Calculated properties

Calculations on AlGa3Se4 (C2) with SevenNet-0 (machine-learned potential) yield an atomic volume of 24.6 A^3/atom.

With r2SCAN+D3(BJ)-ATM, we obtain for tetragonal BaTiN₂ (I4̄2d) a static k value of 21.2.

Calculations on monoclinic Cd<sub>2</sub>Sn<sub>2</sub>As<sub>2</sub>BiSb (C2) with r2SCAN+SOC yield a ΔH<sub>mix</sub> relative to CdSnAsSb (I212121) and CdSnAsBi (I212121) of 1.600 meV/atom.

With rVV10, we obtain for monoclinic Pt<sub>2</sub>S<sub>3</sub>Se (Pm) a ΔH<sub>f</sub> of -0.44 eV/atom.

With LDA (VWN), we obtain for orthorhombic AuPd<sub>2</sub>Zr (Fmmm) a calculated energy band gap of 0.00 eV.

Calculations on ZrNiSb (P63mc) with DFT-LDA yield a ΔH<sub>f</sub> of -0.67 eV/atom.

With PET-MAD-S 1.6 (machine-learned potential), we obtain for orthorhombic MoWTaAg (Pmmm) a lowest zone-centre optic mode frequency (negative when imaginary) of 97.11 cm⁻¹.

With GGA-PBEsol, we obtain for 4H-Au (P63/mmc) (started as P63/mmc) a ρ × λ parallel to the c axis of 9.103 10⁻¹⁶ Ω m².

With PET-MAD-S 1.6 (machine-learned potential), we obtain for tetragonal RbCsBr<sub>2</sub>F<sub>2</sub> (I4mm) (at p = 2 GPa) an atomic volume of 26.8 A^3/atom.

Calculations on tetragonal LiSrN (I4mm) with HSE yield a ΔH<sub>f</sub> of 0.04 eV/atom.

Calculations on hexagonal GaPdNb (P6<sub>3</sub>/mmc) with SevenNet-0 (machine-learned potential) yield a single-crystal elastic constant C44 of 32.09 GPa, a ν<sub>H</sub> of 0.399, a polycrystalline P-wave velocity of 5.002 km/s, a polycrystalline transverse sound velocity of 2.051 km/s and a θ<sub>D</sub> from the mean sound velocity of 274.4 K.

With r2SCAN+D3(BJ), we obtain for fcc iridium (biaxially strained by -1.6% in the (111) plane) a density of states within about 0.2 eV of the Fermi energy of 0.841 states/eV per atom, a ⟨v<sub>F</sub>⟩ of 8.399 10⁵ m/s, a direction-averaged Drude plasma frequency of 11.17 eV, an unscreened plasma energy in the basal plane of 11.15 eV, a ħω_p,c of 11.20 eV and a direction-averaged resistivity scaling figure of merit (ρ<sub>0λ</sub>) of 3.640 10⁻¹⁶ Ω m². Experimentally, Ir (Fm-3m) has a product of resistivity and mean free path of 3.8 10⁻¹⁶ Ω m² (film, 295 K, by Fuchs' model, Fuchs-Sondheimer fit of resistivity against thickness).

With GGA-PBEsol, we obtain for orthorhombic gallium niobate (Pnc2) a polycrystalline P-wave velocity of 6.897 km/s, a polycrystalline transverse sound velocity of 3.416 km/s and a θ<sub>D</sub> from the mean sound velocity of 519.3 K.

With GGA-PBEsol, we obtain for Sm2Ag2ZnHgGa4 (C222) a volumetric mass density of 8.796 g/cm^3, an average nearest-neighbor distance of 2.664 Å, a cell parameter a of 6.155 Å, a lattice parameter b of 10.63 Å, a unit cell dimension c of 6.122 Å and a mean distance d<sub>avg</sub> of the 16 nearest atoms from the Sm site of 3.367 Å.

With HSE, we obtain for trigonal Al<sub>3</sub>Ir<sub>2</sub> (P-3m1) a ΔH<sub>f</sub> of -0.91 eV/atom.

With DD-RSH-CAM, we obtain for Zr3SeS5 (R3) (+1% biaxial strain in the (0001) plane, other dimensions held) a calculated direct band gap of 2.361 eV.

Calculations on trigonal Zn<sub>3</sub>HgSe<sub>2</sub>Te<sub>2</sub> (P3m1) with SevenNet-0+D3(BJ) (machine-learned potential) yield a single-crystal elastic constant C44 of 10.70 GPa, a ν<sub>H</sub> of 0.390, a polycrystalline P-wave velocity of 3.294 km/s, a polycrystalline transverse sound velocity of 1.401 km/s and a θ<sub>D</sub> from the mean sound velocity of 157.4 K.

With GGA-PBEsol, we obtain for Cs4AuHCl2 (P2/m) a lowest zone-centre optic mode frequency (negative when imaginary) of 23.87 cm⁻¹, a mean electronic dielectric constant ε<sub>∞</sub> of 2.980 and a long-wavelength refractive index n<sub>∞</sub> averaged over polarisation directions of 1.726.

Calculations on Nb2TiMo3 (Cmm2) with GGA-PBEsol yield a room-temperature resistivity of 21.7 micro-ohm cm.

Calculations on tetragonal HgCd<sub>4</sub>S<sub>4</sub>Te (I-4m2) with PET-MAD-S 1.6 (machine-learned potential) yield a ΔH<sub>f</sub> of -0.64 eV/atom.

With r²SCAN, we obtain for monoclinic BaCF (C2/m) (biaxially strained by +2.4% in the (001) plane) an E<sub>strain</sub> of 5.715 meV/atom and a mean biaxial stress (tension positive) of 1.716 GPa.

With HSE, we obtain for rhombohedral SnGe<sub>3</sub>Si<sub>6</sub> (R3m) a calculated energy band gap of 0.64 eV.

With GGA-PBEsol, we obtain for SrCo3AlGa (P63/mmc) a density of states within about 0.4 eV of the Fermi energy of 1.120 states/eV per atom, a spin polarization near E<sub>F</sub> of -53.00 %, a Hill-averaged shear modulus G<sub>H</sub> of 60.56 GPa, an isotropic Young's modulus in the Voigt–Reuss–Hill (VRH) scheme of 154.4 GPa, a Γ-point frequency of the computational cell's topmost phonon branch of 387.3 cm⁻¹ and a largest local magnetic moment (spin contribution) of 0.806 μB.

Calculations on stannite copper cadmium tin sulfide (I-42m) (-1.2% uniaxial strain parallel to [001]) with LAK yield a calculated direct band gap of 0.553 eV. In experiments on unstrained Cu2CdSnS4 (stannite, I-42m), the band gap is 1.29 eV (direct).

With OFR2, we obtain for L12 Ni3Co (Pm-3m) a density of states within about 0.4 eV of the Fermi energy of 1.259 states/eV per atom, a spin polarization near E<sub>F</sub> of -74.50 % and a largest local magnetic moment (spin contribution) of 1.718 μB. As measured, Ni3Co (Fm-3m) has an ordered moment of 1.9 μB (for Co, neutron diffraction).

Calculations on Sb3Al2PAs4 (R3m) with r²SCAN yield an atomic volume of 29.4 A^3/atom.

Calculations on tetragonal SnHgAs<sub>2</sub> (I-42d) with PET-OMat-S (machine-learned potential) yield a single-crystal elastic constant C44 of 26.50 GPa, a ν<sub>H</sub> of 0.318, a polycrystalline P-wave velocity of 3.297 km/s, a polycrystalline transverse sound velocity of 1.702 km/s and a θ<sub>D</sub> from the mean sound velocity of 182.9 K.

With B1WC, we obtain for orthorhombic ZnHgMg<sub>2</sub>Te<sub>4</sub> (Pmm2) a calculated energy band gap of 1.89 eV.

With rVV10, we obtain for rhombohedral Ba<sub>2</sub>CaBr<sub>6</sub> (R-3m) a calculated energy band gap of 3.70 eV.

Calculations on monoclinic Zr<sub>6</sub>MoTi<sub>2</sub>N<sub>3</sub> (C2/m) with PBEsol+DMFT yield a largest long-lived d-shell local moment in the paramagnetic state of 0.220 μB, a maximum equal-time d-shell moment of 1.796 μB and a mass enhancement factor of 1.083.

With HSE, we obtain for tetragonal Cd<sub>3</sub>MnSe<sub>4</sub> (P-42m) a ΔH<sub>f</sub> of -0.84 eV/atom.

Calculations on trigonal Ag<sub>2</sub>SrSe<sub>2</sub> (P-3m1) with PET-OMAD-S (machine-learned potential) yield a compression modulus of 53 GPa.